At the r²SCAN0 level, tetragonal strontium dicarbide (space group I4/mmm) shows a calculated electronic band gap of 3.91 eV.
At the LAK level, Sr₄V₂O₄(Se₂O₅)(SeO₃)₄ (space group Fdd2) shows a calculated electronic band gap of 3.02 eV. Experimentally, it has a band gap of 2.66 eV (powder, UV-vis diffuse reflectance).
At the vdW-DF3-opt2 level, scheelite-type strontium molybdate(VI) (space group I4₁/a) shows a calculated electronic band gap of 3.65 eV.
According to PBE0, Ba₃Tb₂P₄S₁₆ (space group Pbcn) (remark: 4f levels left out) has a calculated electronic band gap of 4.17 eV.
At the DFT-HSE06 level, cubic perovskite calcium zirconium oxide shows a calculated electronic band gap of 4.89 eV.
According to r²SCAN+D4, RbCuZrS3 (space group Cmcm) has a calculated electronic band gap of 0.84 eV. As measured, RbCuZrS3 (Cmcm) has a band gap of 1.44 eV (diffuse reflectance).
According to G0W0@r²SCAN, plus r²SCAN's shift by spin-orbit coupling, Ba₃ThSe₇ (space group Imm2) (on the r2SCAN+rVV10 structure) has a calculated electronic band gap of 2.24 eV.
According to PBE+U, spinel ZFO (space group Fd3̄m) has a calculated electronic band gap of 1.74 eV. In the lab, it shows an optical gap of 1.9 eV (spinel, indirect).
At the G0W0@HSE06 level, spinel CdFe2O4 (space group Fd-3m) (on the r2SCAN+U structure) shows a calculated electronic band gap of 4.21 eV. As measured, it has a band gap of 2.3 eV.
According to DFT-PBE, InSb₂Se₄Br (space group C2/m) has a calculated electronic band gap of 1.07 eV. In experiments on it, the band gap is 1.35 eV (UV-vis diffuse reflectance).
At the LAK level, β-gallium monosulfide (space group P6₃/mmc) shows a calculated electronic band gap of 2.21 eV. Experimentally, GaS (P63/mmc) has a band gap of 2.62 eV (beta, hexagonal layered, single crystal, 10 K, optical transmission).
At the HSE06 with spin-orbit coupling level, Sr2CdGe2OS6 (space group P-421m) (on the r2SCAN structure) shows a calculated electronic band gap of 3.56 eV. In the lab, Sr2CdGe2OS6 (P-421m) shows a band gap of 3.13 eV (tetragonal).
At the BLYP level, CuCrO2 (space group R-3m) shows a calculated electronic band gap of 1.45 eV. In experiments on it, the band gap is 3.2 eV.
At the LC-ωPBE level, TlCl (thallous chloride) (space group Pm3̄m) (on the r2SCAN+rVV10 structure) shows a calculated electronic band gap of 7.09 eV. Experiment gives it a band gap of 3.2 eV (single crystal, luminescence excitation spectra).
According to revTPSS, NdB₆ (neodymium hexaboride) (space group Pm3̄m) (remark: 4f levels left out) has a calculated electronic band gap of 0.00 eV.
At the LC-ωPBE level, spinel CdCr2S4 (space group Fd-3m) (on the r2SCAN structure) shows a calculated electronic band gap of 6.70 eV. In experiments on it, the optical gap is 1.57 eV (spinel, absorption edge).
According to revTPSS, perovskite potassium magnesium trifluoride has a calculated electronic band gap of 7.37 eV.
According to B3LYP, ZrSeS (space group P3m1) (remark: it relaxed far from the starting structure) has a calculated electronic band gap of 2.02 eV. Experiment gives ZrSeS (alloy, P-3m1) a band gap of 1.32 eV (optical absorption).
According to DFT-HSE06, ε-tellurium(IV) iodide has a calculated electronic band gap of 2.73 eV.
According to AM05, Ba₂BiFeS₅ (space group Pnma) has a calculated electronic band gap of 0.66 eV. In the lab, Ba2BiFeS5 (Pnma) shows a band gap of 1.28 eV (orthorhombic Pnma, powder, UV-vis-NIR absorption).
According to BLYP, bixbyite indium sesquioxide (space group Ia3̄) has a calculated electronic band gap of 0.80 eV. In experiments on it, the band gap is 2.8 eV (cubic, direct).
According to B3LYP, Ca₃Fe₂Si₃O₁₂ garnet has a calculated electronic band gap of 3.85 eV.
According to PBE0, orthorhombic tritantalum pentanitride (on the r2SCAN structure) has a calculated electronic band gap of 2.95 eV.
According to optB86b-vdW, Nowotny–Juza lithium zinc phosphide has a calculated electronic band gap of 1.31 eV. Experiment gives it a band gap of 2.04 eV (half-Heusler).
According to revPBE+D3, EuCdGeSe₄ (space group Ama2) has a calculated electronic band gap of 0.12 eV. As measured, EuCdGeSe4 (Ama2) has a band gap of 2.25 eV (orthorhombic).
At the HISS level, foordite (tin niobate) (on the r2SCAN structure) shows a calculated electronic band gap of 2.81 eV. In experiments on it, the optical gap is 2.33 eV (roughly, with about 2.45 eV in most powders from a flux, at an unstated temperature, by diffuse reflectance).
According to r²SCANh, MnWO₄ (manganese(II) tungstate) (space group P2/c) has a calculated electronic band gap of 2.97 eV.
According to LC-ωPBE, InPS4 (space group I-4) (on the r2SCAN structure) has a calculated electronic band gap of 8.63 eV. Measurements on it find a band gap of 3.44 eV.
At the LAK level, monoclinic dicopper tin trisulfide (on the r2SCAN structure) shows a calculated electronic band gap of 0.09 eV.
At the DFT-HSE06 level, calcite-type GaBO3 (space group R-3c) (on the r2SCAN structure) shows a calculated electronic band gap of 6.26 eV.
According to HSE06+D3, chalcopyrite zinc germanium diarsenide has a calculated electronic band gap of 1.27 eV. When it is measured, the band gap is 1.15 eV.
At the G0W0@r²SCAN level, beta-Ga2O3 (space group C2/m) (on the r2SCAN structure) shows a calculated electronic band gap of 4.84 eV. In experiments on it, the band gap is 4.9 eV (direct).